DFT results

* La₅Si₂Sb₂ [#64]: r2SCAN+rVV10 DOS at E_F with SOC 0.66 per eV per atom
* Ta₃Ru₄Zn [#47]: r²SCAN DOS at E_F with SOC 0.38 per eV per atom, E_coh with spin-orbit coupling 6.49 eV/atom
* MgHfPd₂Cu₂Al₂ [#115]: r²SCAN modulus of the hafnium nuclear quadrupole coupling e²Qq/h 552 MHz, maximum hafnium nuclear quadrupole resonance (NQR) frequency 118 MHz, EFG tensor eigenvalue V_zz for Pd -1.55 ×10²¹ V/m², asymmetry parameter η of the Pd EFG tensor 0.24, modulus of the palladium nuclear quadrupole coupling e²Qq/h 24.8 MHz, maximum palladium nuclear quadrupole resonance (NQR) frequency 7.35 MHz
* GaAsO₄ [#20]: r²SCAN avg. Bader vol. (Ga) 8.8 Å³, avg. Bader vol. (As) 7.6 Å³, avg. Bader vol. (O) 17.9 Å³
* Rb₅KAt₆ [#12]: r2SCAN+rVV10 avg. Bader vol. (Rb) 31.2 Å³, avg. Bader vol. (K) 24.2 Å³, avg. Bader vol. (At) 71.0 Å³
* La₂MoO₄(SeO₃)₂ [#2]: r²SCAN m*_DOS (electrons) 10 m_e, CB effective density of states at 300 K 8.2e+20 per cm³, energy separation between the two lowest conduction bands 0.01 eV, effective mass of holes 15 m_e, hole density-of-states effective mass 13 m_e, hole effective density of states (Nv) at 300 K 1.1e+21 per cm³
* Pd4Pt3P2 [P-1]: r²SCAN N_4d(E_F) of Pd in states/(eV·Pd atom) 0.35, N_5d(E_F) of Pt in states/(eV·Pt atom) 0.43, N_3p(E_F) of P in states/(eV·P atom) 0.39
* Na₂YPaSe₄ [#10]: r2SCAN+rVV10 DOS at E_F with SOC 0.32 per eV per atom
* La₃GeS₆ [#36]: r2SCAN+rVV10 shifted to the HSE06 gap n(0) 2.94, optical dielectric constant 8.65, real refractive index (589 nm) 2.86, double refraction at long wavelengths 0.336, birefringence at a wavelength of 589 nm 0.447, direct absorption onset at α = 1 μm⁻¹ 0.80 eV
* ferroelectric RbH₂PO₄ [#43]: r²SCAN EFG tensor eigenvalue V_zz for Rb -2.84 ×10²¹ V/m², asymmetry parameter η of the Rb EFG tensor 0.71, modulus of the rubidium nuclear quadrupole coupling e²Qq/h 9.16 MHz, maximum rubidium nuclear quadrupole resonance (NQR) frequency 4.95 MHz, EFG tensor eigenvalue V_zz for H 1.90 ×10²¹ V/m², asymmetry parameter η of the H EFG tensor 0.12
* RbMo6Se7 [R-3]: r²SCAN 450 nm reflectance 38 %, 550 nm reflectance 38 %, 633 nm reflectance 38 %, 650 nm reflectance 37 %
* CrFe₄Co [#123]: r²SCAN electronic density of states at the Fermi level N(E_F) 0.67 per eV per atom
* LaIrGeN [#129]: r²SCAN avg. Bader vol. (La) 20.7 Å³, avg. Bader vol. (Ir) 20.3 Å³, avg. Bader vol. (Ge) 12.2 Å³, avg. Bader vol. (N) 16.6 Å³
* CeNi(BO3)2 [R-3]: r2SCAN+U 5d-projected electron count per Ce site in the occupied bands 1.3, cerium 5d band centre (filled states only, valence band top at zero) -3.69 eV, 4f-projected electron count per Ce site in the occupied bands 0.8, cerium 4f band centre (filled states only, valence band top at zero) -1.53 eV, 3d-projected electron count per Ni site in the occupied bands 8.2, nickel 3d band centre (filled states only, valence band top at zero) -2.12 eV
* Ti5NiPd4 [P4/mmm]: r²SCAN avg. Bader vol. (Ti) 10.7 Å³, avg. Bader vol. (Ni) 16.7 Å³, avg. Bader vol. (Pd) 20.0 Å³
* Cu₃NiCl₈ [#12]: r2SCAN+U+rVV10 avg. Bader vol. (Cu) 10.6 Å³, avg. Bader vol. (Ni) 10.1 Å³, avg. Bader vol. (Cl) 25.5 Å³
* AgGaTe2 [R3m]: HSE computed E_g^SOC 0.00 eV; vs observed: AgGaTe2 (chalcopyrite, I-42d): band gap 1.32 eV (298 K, direct)
* Pu₇PBr₁₂ [#148]: r2SCAN+U electronic density of states at the Fermi level N(E_F) 0.80 per eV per atom
* SrCaMgBr₆ [#163]: r2SCAN+rVV10 m*_DOS (electrons) 0.34 m_e, CB effective density of states at 300 K 4.9e+18 per cm³, energy separation between the two lowest conduction bands 0.55 eV, effective mass of holes 2.5 m_e, hole density-of-states effective mass 4.8 m_e, hole effective density of states (Nv) at 300 K 2.7e+20 per cm³
* InSe [#58]: r2SCAN+rVV10 modulus of rigidity (G) 20.2 GPa, Young's modulus 50.1 GPa, Poisson coefficient 0.24, density 6.12 g/cm3, B 24.0 GPa, universal anisotropy index A^U 3.2; vs observed: InSe (R3m): bulk modulus 34.6 GPa (the Reuss average, a lower bound, from the elastic constants); InSe (phase not stated): density 5.55 g/cm³
* natrochalcite-type NaNi₂Mo₂O₁₀H₃: HSE computed band gap 4.4 eV
* C₁₄H₁₆N₂NiO₆ [#14]: r2SCAN+rVV10 hole effective density of states (Nv) at 300 K 7.3e+20 per cm³, valence-band separation E_v1 − E_v2 within the VBM spin channel 0.00 eV, E_VBM − E_VBM(opposite spin) 0.50 eV
* L10 CoPt [#123]: r²SCAN L* value 84, CIELAB a* -1, b* 0.00, CIELAB chroma 1
* C₂₆H₂₄N₆O₄ [#2]: r2SCAN+rVV10 energy offset between the first and second valence bands 0.02 eV
* Sc₂RuGa₃ [#166]: r²SCAN 3d-projected electron count per Sc site in the occupied bands 1.8, E_F-referenced center of mass of the occupied Sc 3d partial DOS -1.89 eV, 4d-projected electron count per Ru site in the occupied bands 7.5, E_F-referenced center of mass of the occupied Ru 4d partial DOS -2.39 eV, 4s-projected electron count per Ga site in the occupied bands 1.0, E_F-referenced center of mass of the occupied Ga 4s partial DOS -7.21 eV
* CeCBr [C2/m]: r2SCAN+rVV10 EFG tensor eigenvalue V_zz for C -4.28 ×10²¹ V/m², asymmetry parameter η of the C EFG tensor 0.00, EFG tensor eigenvalue V_zz for Br 2.62 ×10²¹ V/m², asymmetry parameter η of the Br EFG tensor 0.01, modulus of the bromine nuclear quadrupole coupling e²Qq/h 19.5 MHz, maximum bromine nuclear quadrupole resonance (NQR) frequency 9.77 MHz
* ordered In₀.₄Ga₀.₆ [#166]: r²SCAN EFG tensor eigenvalue V_zz for Ga 1.89 ×10²¹ V/m², asymmetry parameter η of the Ga EFG tensor 0.32, modulus of the gallium nuclear quadrupole coupling e²Qq/h 7.82 MHz, maximum gallium nuclear quadrupole resonance (NQR) frequency 3.98 MHz
* Ni₃Ir₇ [#12]: r²SCAN stiffness coefficient c44 196 GPa, stiffness coefficient c55 127 GPa, stiffness coefficient c66 195 GPa, stiffness coefficient c15 22.3 GPa, stiffness coefficient c25 -1.0 GPa, stiffness coefficient c35 -39.9 GPa
* ordered SrZnGe₀.₅Si₀.₅ [#187]: r²SCAN avg. Bader vol. (Sr) 19.9 Å³, avg. Bader vol. (Zn) 20.9 Å³, avg. Bader vol. (Ge) 31.9 Å³, avg. Bader vol. (Si) 31.4 Å³
* In₂ZrSe₃ [#11]: r2SCAN+rVV10 hole density-of-states effective mass 0.85 m_e, hole effective density of states (Nv) at 300 K 2e+19 per cm³, energy offset between the first and second valence bands 0.64 eV
* RbBi₂F₈ [#12]: r²SCAN mean atoms-in-molecules (AIM) charge on Rb 0.92 e, mean atoms-in-molecules (AIM) charge on Bi 2.43 e, mean atoms-in-molecules (AIM) charge on F -0.72 e
* Sr₂Al₃Si₄ [#64]: r²SCAN nearest-neighbour Al–Si distance 2.50 angstrom, nearest-neighbour Sr–Si distance 3.13 angstrom